Calculated properties

B2C2La in P4/mbm by r²SCAN, at 300 K with vibrations -> volume at 300 K with vibrations by r2SCAN 11.74 Å³ per atom [experiment: volume 11.55 Å³/atom (diffraction)]
BrI4KSn2 in I4/mcm by r²SCAN+rVV10 -> hole mass in the heaviest direction 1.86 mₑ, holes' distance to the next band at their edge 0.41 eV, electrons' least distance to the next band, among the states near their edge 0.11 eV, holes' least distance to the next band, among the states near their edge 0.03 eV
BaTaNbO6 in P4mm by r²SCAN -> net magnetic moment 0.00 μB per atom
CrISe in F-43m by r²SCAN, averaged at 300 K -> mean hole mass 3.61 mₑ